With MACE-MPA-0 (machine-learned potential), we obtain for Ti2NbCu3 in P-6m2 a volume per atom of 15.0 Å3/atom.
With MACE-MPA-0 (machine-learned potential), we obtain for Zn2STe in R3m a volume per atom of 24.9 Å3/atom.
Calculations on TaGa2Al3 in P-4m2 with TM yield a volume per atom of 16.4 Å3/atom.
Calculations on CuPt₂Ta in #47 with EAM (force field) yield a volume per atom of 14.6 Å3/atom.
Calculations on Cu₂O₄SiZn in #82 with DFT (PBEsol) yield a volume per atom of 11.0 Å3/atom.
Calculations on S₇SeSn₂Ta₂ in #156 with rVV10 yield a volume per atom of 22.1 Å3/atom.
Calculations on CuTi₄ in #139 with DFT (PBEsol) yield a volume per atom of 15.5 Å3/atom.
With r2SCAN meta-GGA, we obtain for Sn3Ge8Pb in P3m1 (-1.5% biaxial strain in the (11-20) plane) a volume per atom of 26.7 Å3/atom.
Calculations on In₂N₆Sc₃Y in #156 ((10-10) biaxial strain, ε = +3%) with HISS yield a volume per atom of 12.6 Å3/atom.
Calculations on Si₄Ta₂TiV in #25 with DFT (PBEsol) yield a volume per atom of 14.7 Å3/atom.
Calculations on AsIn₂S₆Sb in #31 with PET-OMAD-S (machine-learned potential) yield a volume per atom of 23.2 Å3/atom.
With DFT (PBEsol), we obtain for PdSe₂ in #61 (+2% [100] uniaxial strain) a volume per atom of 19.5 Å3/atom. Experiment gives unstrained PdSe2 (Pbca) a volume of 21.20 Å³/atom (diffraction).
With r2SCAN meta-GGA, we obtain for Hf₂NSn in #166 a volume per atom of 16.8 Å3/atom.
Calculations on C₂SiZr in #156 (at 7.5 GPa) with r2SCAN meta-GGA yield a volume per atom of 12.8 Å3/atom.
With PET-OMat-S (machine-learned potential), we obtain for Al₂As₄BGa in #160 a volume per atom of 21.2 Å3/atom.
With DFT (PBEsol), we obtain for Ni₃PtTi in #8 a volume per atom of 12.2 Å3/atom.
Calculations on PdTa₅ in #65 with HSE06 hybrid DFT yield a volume per atom of 17.4 Å3/atom.
Calculations on FeGe₂ in #140 with DFT-LDA yield a volume per atom of 13.4 Å3/atom.
Calculations on Nb₃W₅ in #229 with PET-OMat-S (machine-learned potential) yield a volume per atom of 16.9 Å3/atom.
With TM, we obtain for Bi₂KMg₄Sb in #123 (+2.4% [001] uniaxial strain) a volume per atom of 30.7 Å3/atom.
With TM, we obtain for Ca3Sb2 in P-3m1 a volume per atom of 32.2 Å3/atom.
Calculations on Se₂Te in #12 (-1% [001] uniaxial strain) with r2SCAN+D3(BJ) yield a volume per atom of 28.3 Å3/atom.
With PET-OMAD-S (machine-learned potential), we obtain for CdHgSTe in #8 a volume per atom of 29.4 Å3/atom.
With PET-OMAD-S (machine-learned potential), we obtain for TaIr in P4/mmm (+0.5% uniaxial strain along [100]) a volume per atom of 15.6 Å3/atom. As measured, unstrained TaIr (Pmma) has a volume of 15.47 Å³/atom (diffraction).